{"compound": "tetragonal CdMg2O4Zn", "space_group": "P4/mmm", "method": "PBEsol", "atomic volume [Å^3/atom]": 10.6}
{"compound": "hexagonal Ga2SSe", "space_group": "P63mc", "system": "-1.5% biaxial strain parallel to (0001)", "method": "BLYP+D3(BJ)", "remark": "doubtful", "electron effective mass [m₀]": 0.14}
{"compound": "cubic AlBa2O6Ta", "space_group": "Fm-3m", "method": "PBEsol", "remark": "without LO-TO splitting", "highest optical phonon frequency at Γ [cm⁻¹]": 780}
{"compound": "hexagonal Au2DyNi3", "space_group": "P6/mmm", "method": "PBE", "atomic volume [Å^3/atom]": 16.2}
{"compound": "hexagonal KMn2O6Rb3", "space_group": "P63/mcm", "method": "r2SCAN", "computed gap between occupied and unoccupied bands at the sampled k-points (may overestimate the band gap, reported as 0 below 0.1 eV) [eV]": 1.15}
{"compound": "tetragonal BaO6SrTi2", "space_group": "P4/mmm", "system": "+0.75% uniaxial strain parallel to [001]", "method": "GLLB-SC", "computed smallest direct gap [eV]": 3.913, "measured": "BaO6SrTi2 (alloy, Pm-3m): smallest direct gap 3.96 eV (film, optical transmittance)"}
{"compound": "CoPtPdNi", "space_group": "Pmmm", "method": "PBEsol", "atomic volume [Å^3/atom]": 12.8}
{"compound": "monoclinic As2Ga3InSb2", "space_group": "Pm", "system": "-1% biaxial strain parallel to (001)", "method": "PBEsol", "unit cell dimension a [Å]": 6.877, "b-axis length [Å]": 4.190, "cell parameter along the c axis [Å]": 7.372, "calculated density [g/cm3]": 5.608, "⟨dNN⟩ [Å]": 2.515, "minimum distance from Sb to its nearest neighbors [Å]": 2.609}
{"compound": "cubic I6MoRb3", "space_group": "Fm-3m", "system": "at 15 GPa", "method": "PBEsol", "atomic volume [Å^3/atom]": 31.0}
{"compound": "RbNiAsO4", "space_group": "R-3", "method": "PBE+U", "magnetic moment [μ_B/atom]": 0.00}
{"compound": "Sn2SeTe", "space_group": "R-3m", "method": "SevenNet-l3i5 (machine-learned potential)", "atomic volume [Å^3/atom]": 30.1}
{"compound": "hexagonal AlFe3SiY", "space_group": "P63/mmc", "method": "PBE", "atomic volume [Å^3/atom]": 14.7}
{"compound": "CdZnNbVO7", "space_group": "P1", "system": "-1% biaxial strain in the (001) plane", "method": "PBEsol0", "computed smallest direct gap [eV]": 5.121}
{"compound": "trigonal As2BaGe", "space_group": "P3m1", "method": "r²SCAN+D3(BJ)", "mean Fermi velocity ⟨vF⟩ [10⁵ m/s]": 2.350}
{"compound": "monoclinic GeN8Si2Sn3", "space_group": "Pm", "system": "+1.5% biaxial strain parallel to (010)", "method": "PBEsol", "maximum distance from N to its first-shell neighbors [Å]": 2.049, "strain perpendicular to the (010) plane [%]": -0.615}
{"compound": "CdMn2ZnTe4", "space_group": "Cm", "system": "-2% biaxial strain in the (001) plane", "method": "PBEsol", "computed band-gap energy [eV]": 0.00}
{"compound": "orthorhombic In2N4ScY", "space_group": "Pmm2", "system": "+1.6% uniaxial strain parallel to [100]", "method": "optB88-vdW", "electron effective mass [m₀]": 0.18}
{"compound": "B2 AlCo", "space_group": "Pm-3m", "system": "at 12 GPa", "method": "PET-OMAD-S (machine-learned potential)", "atomic volume [Å^3/atom]": 10.6}
{"compound": "CdHgTe2", "space_group": "R3m", "method": "Stillinger-Weber (force field)", "lowest Γ-point phonon frequency excluding acoustic modes (imaginary reported as negative) [cm⁻¹]": 45.36}
{"compound": "triclinic Cd2HgMgS4", "space_group": "P1", "system": "P1 ordering, 56% unlike pairs", "method": "HSE06@PBE", "computed band-gap energy [eV]": 2.10}
{"compound": "trigonal NbSe2Te2W", "space_group": "P3m1", "method": "rev-vdW-DF2", "atomic volume [Å^3/atom]": 23.7}
{"compound": "orthorhombic Cd2Se2SnTe", "space_group": "Imm2", "method": "PET-OMat-S (machine-learned potential)", "lowest Γ-point phonon frequency excluding acoustic modes (imaginary reported as negative) [cm⁻¹]": -31.88}
{"compound": "BeO", "space_group": "F-43m", "system": "+1.6% biaxial strain in the (111) plane", "method": "PBE", "εs": 7.6, "measured": "unstrained BeO (P63mc): static permittivity 6.7 (at 1 GHz)"}
{"compound": "tetragonal Ga2Li2Na", "space_group": "I4/mmm", "method": "PBE", "ΔHf [eV atom⁻¹]": -0.06}